DFT results

Compound; Symmetry; Case; Method; Result; measured
Sc5SbTe5; C2/m, monoclinic; -; r2SCAN; volume 27.4 Å³/atom; -
In2S; R-3m; (10-14) surface; r2SCAN+rVV10; work function 3.77 eV; -
Hf2CrO6; P-1, triclinic; -; r2SCAN+U; "free path beyond which half of the heat is carried at 300 K by the Boltzmann equation in r2SCAN+U 40.5 nm; share of the heat-carrying phonons' scattering that is by four-phonon collisions at 300 K by the Boltzmann equation in r2SCAN+U 2.4 %"; -
TiLi2Cl6; P-31m, trigonal; -; r2SCAN+rVV10; volume 21.0 Å³/atom; -
ZnInGaSe4; I-4; -; r2SCAN+rVV10; "shear modulus 24 GPa; Young's modulus 60 GPa"; -
Sr4SbAsO; I4mm, tetragonal; -; r2SCAN; "shear modulus 31 GPa; Young's modulus 75 GPa"; -
Ca2AsBr; R-3m, rhombohedral; temperature: 900, bands: hse06, carriers: holes, doping: 19; strained cells' stresses (r2SCAN+rVV10); longitudinal modulus, as AMSET was given it 68 GPa; -
Cu2AgSbS4; I-42m, tetragonal; -; r2SCAN; calculated band gap 0.00 eV; -
AlIn2N3; Cmc2_1, orthorhombic; -; r2SCAN+rVV10; "shear modulus 77 GPa; Young's modulus 199 GPa"; -
zirconium digermanide; Cmcm, orthorhombic; -; PBEsol; energy of formation -0.70 eV/atom; -
AuCo3Sb12; R-3, rhombohedral; -; r2SCAN+rVV10; energy of formation -0.07 eV/atom; -
W2Ti2C3; C2/m, monoclinic; -; r2SCAN, from the Fermi surface; mean plasma frequency 4.10 eV; -
Heusler AlHfCo2; -; -; r2SCAN; "share of sunlight that a flat surface absorbs 52 %; transmittance of daylight through a film 10 nm thick 27 %; plasmonic quality −ε1/ε2 at 633 nm 0.00; reflectance at 633 nm 46 %; mean ε2 of the transitions between bands from 800 to 2500 nm 11.5; mean absorption of a small sphere in water from 700 to 1350 nm 6.0 μm² per μm³"; -
Ga5Pt3Sc2; Cmc2_1, orthorhombic; -; r2SCAN; calculated band gap 0.00 eV; -
SrZnPF; P4/nmm; -; HSE06; volume 18.4 Å³/atom; volume = 18.31 Å³/atom (diffraction)
Al2Ag5Mg (103) surface; Immm, orthorhombic; -; r2SCAN; surface energy 0.67 J/m2; -
Al5AgSe8; P-42m, tetragonal; -; r2SCAN; bulk modulus 39 GPa; -
GaGeBi; I4mm; -; r2SCAN+rVV10; net moment 0.00 μB/atom; -
Al6Cu6Th; Immm, orthorhombic; -; r2SCAN; "density 6.72 g/cm³; energy above competing phases 24 meV/atom; cohesive energy 4.26 eV/atom; states at Fermi level 0.27 per eV per atom"; -
Sc2GeO5 (11-1) surface; C2/c, monoclinic; -; r2SCAN+rVV10; surface energy 1.28 J/m2; -
Ag5Pd3; R-3m, rhombohedral; -; r2SCAN+rVV10; redness a* less yellowness b* -1.4; -
SrP; P-62m, hexagonal; -; perturbation theory (r2SCAN); electronic permittivity, as AMSET was given it 6.6; -
Mg4SrGe3; P4/mmm, tetragonal; -; r2SCAN; energy of formation -0.46 eV/atom; -
half-Heusler ScPtSb; F-43m; -; r2SCAN+rVV10; net moment 0.00 μB/atom; -